{"compound": "barium gallium oxide (BaGa4O7)", "space_group": "Pmn21, #31", "system": "biaxially strained by +0.5% in the (001) plane", "method": "SevenNet-l3i5 (machine-learned potential)", "strain energy per atom [meV atom⁻¹]": 0.207, "mean in-plane normal stress in the tension-positive convention [GPa]": 0.443}
{"compound": "MoTiSe2Te2", "space_group": "P3m1, #156", "system": "external pressure of 1.5 GPa", "method": "HSE06 hybrid DFT", "calculated energy band gap [eV]": 0.0}
{"compound": "calcium scandium tantalum oxide (Ca2ScTaO6)", "space_group": "P4/mmm, #123", "method": "r2SCAN meta-GGA", "cell volume per atom [Å³ per atom]": 13}
{"compound": "Ag5Se2Cl", "space_group": "C2/m, #12", "system": "biaxially strained by +0.8% in the (001) plane", "method": "DFT (PBEsol)", "remark": "doubtful: it relaxed to a cell whose proportions differ from the given one's by over 8%", "cell volume per atom [Å³ per atom]": 20}
{"compound": "ilmenite-type ZnSiO3", "system": "ε = +3.6% along [0001], all other strain components zero", "method": "r2SCAN meta-GGA", "electron effective mass m* [m₀]": 0.35}
{"compound": "gold silver sulfide (AuAgS4)", "space_group": "P2/c, #13", "system": "(001)-plane biaxial strain: +3%, cell clamped out of plane", "method": "HSE06 hybrid DFT", "calculated energy band gap [eV]": 1.2}
{"compound": "PbMoF6", "space_group": "R-3m", "method": "OFR2", "net magnetic moment μ [μ_B/atom]": 0.2}
{"compound": "lead platinum oxide (PbPtO3)", "space_group": "Cmcm, #63", "system": "lattice parameters set to BaPtO3 values", "method": "MACE-MPA-0 (machine-learned potential)", "K0 [GPa]": 66}
{"compound": "ordered Hf0.2Ti0.8N", "space_group": "I4/mmm, #139", "system": "ε_[110] = +1.5%, uniaxial", "method": "PET-MAD-S 1.6 (machine-learned potential)", "cell volume per atom [Å³ per atom]": 10}
{"compound": "β-TaNO", "space_group": "P21/c, #14", "method": "DFT (PBEsol)", "electron effective mass m* [m₀]": 0.79}
{"compound": "Ba2Ge2AsP3", "space_group": "C2, #5", "system": "ε_[001] = -0.8%, uniaxial", "method": "PET-OMat-S (machine-learned potential)", "cell volume per atom [Å³ per atom]": 27}
{"compound": "Co5PtPdNi3", "space_group": "Amm2", "method": "DFT (PBEsol)", "cell volume per atom [Å³ per atom]": 11}
{"compound": "Yb-Ag compound YbAg2", "space_group": "Fd-3m, #227", "method": "r2SCAN-L", "cell volume per atom [Å³ per atom]": 22, "observed": "YbAg2 (Imma): volume 22.93 Å³/atom (diffraction)"}
{"compound": "Mo3Co4Ni5", "space_group": "P4/mmm", "system": "-1.5% uniaxial strain along [110]", "method": "DFT-LDA", "DOS near EF (about ±0.4 eV) [states/eV per atom]": 1.281}
{"compound": "C18H10Br2N2O4", "space_group": "P21/c, #14", "system": "external pressure of 0.5 GPa", "method": "r2SCAN+rVV10", "cell volume per atom [Å³ per atom]": 11, "observed": "C18H10Br2N2O4 (P21/c) at ambient pressure: volume 11.17 Å³/atom (298 K, diffraction)"}
{"compound": "Br", "space_group": "Immm, #71", "method": "MGGAC", "DOS near EF (about ±0.2 eV) [states/eV per atom]": 0.423, "average Fermi velocity [10⁵ m/s]": 10.41}
{"compound": "Sc-Pt-Ag compound ScPt2Ag", "space_group": "P4/mmm, #123", "method": "WC", "DOS near EF (about ±0.2 eV) [states/eV per atom]": 0.166, "average Fermi velocity [10⁵ m/s]": 5.104}
{"compound": "SC16 GaAs", "space_group": "Pa-3, #205", "system": "biaxially strained by +2.4% in the (001) plane", "method": "DFT (PBEsol)", "calculated energy band gap [eV]": 0.0, "observed": "unstrained GaAs (zincblende, F-43m): band gap 1.43 eV"}
{"compound": "Al3B3N4As2", "space_group": "Amm2, #38", "method": "r2SCAN+D3(BJ)", "D_calc [g/cm^3]": 3.251, "mean nearest-neighbour distance [angstrom]": 1.636, "length of lattice vector a [angstrom]": 6.389, "b-axis length [angstrom]": 3.035, "unit-cell edge length c [angstrom]": 16.82, "d_avg (Al site to first-shell neighbours) [angstrom]": 1.773}
{"compound": "scandium silver vanadium oxide (ScAgV2O7)", "space_group": "C2, #5", "method": "HSE06 hybrid DFT", "calculated smallest direct gap [eV]": 3.707}
{"compound": "titanium silicide (Ti3Si)", "space_group": "Fm-3m, #225", "method": "DFT (PBEsol)", "cell volume per atom [Å³ per atom]": 15}
{"compound": "Na3SeO4F", "space_group": "I4/mcm, #140", "method": "DFT (PBEsol)", "cell volume per atom [Å³ per atom]": 13}
{"compound": "ZnAlInS2Te2", "space_group": "C2", "method": "DFT-LDA", "remark": "doubtful", "electron effective mass m* [m₀]": 0.16}
{"compound": "Ag-Cu compound AgCu5", "space_group": "P2/m, #10", "method": "MACE-MPA-0 (machine-learned potential)", "cell volume per atom [Å³ per atom]": 13}
{"compound": "ordered In0.5Ga0.5Se", "space_group": "Fd-3m, #227", "method": "rSCAN", "remark": "doubtful: it includes the strain energy of another functional's geometry", "energy relative to the P4/mmm ordering [meV atom⁻¹]": -16.02}
{"compound": "Fe-Ir compound Fe2Ir3", "space_group": "C2/m, #12", "system": "up-up-down spin configuration", "method": "r2SCAN meta-GGA", "remark": "doubtful", "ΔE vs. the FM-start solution [meV per Fe atom]": 49.82}
{"compound": "RbLi2BiCl6", "space_group": "R-3", "method": "HSE06 hybrid DFT", "calculated smallest direct gap [eV]": 4.832, "harmonic average of the effective mass of holes over crystal directions [m₀]": 3.760}
{"compound": "Nb-W-Al compound Nb2WAl", "space_group": "P4/mmm, #123", "method": "optPBE-vdW", "elastic-constant Debye temperature TD [K]": 350.1}
{"compound": "ordered In0.4Ga0.6N", "space_group": "R3m, #160", "system": "ε_[11-20] = +0.5%, uniaxial", "method": "DFT (PBEsol)", "strain energy per atom [meV atom⁻¹]": 0.243, "applied uniaxial stress (σ > 0 for tension) [GPa]": 1.008}
{"compound": "Hf-Nb-Pt compound Hf3Nb3Pt2", "space_group": "Pmm2, #25", "method": "DFT (PBEsol)", "DOS near EF (about ±0.2 eV) [states/eV per atom]": 0.651, "VRH shear modulus G [GPa]": 89.31, "Hill Young's modulus EH [GPa]": 231.7, "νH": 0.297, "aggregate compressional wave velocity VP [km s⁻¹]": 4.707, "transverse sound velocity vt of the polycrystalline aggregate [km s⁻¹]": 2.528}
{"compound": "NbAu3", "space_group": "Pmmn", "method": "r2SCAN meta-GGA", "cell volume per atom [Å³ per atom]": 17}
{"compound": "CsLiHgF6", "space_group": "P-31c", "method": "r2SCAN meta-GGA", "DOS near EF (about ±0.4 eV) [states/eV per atom]": 0.602, "energy relative to the P312 ordering [meV atom⁻¹]": -0.068}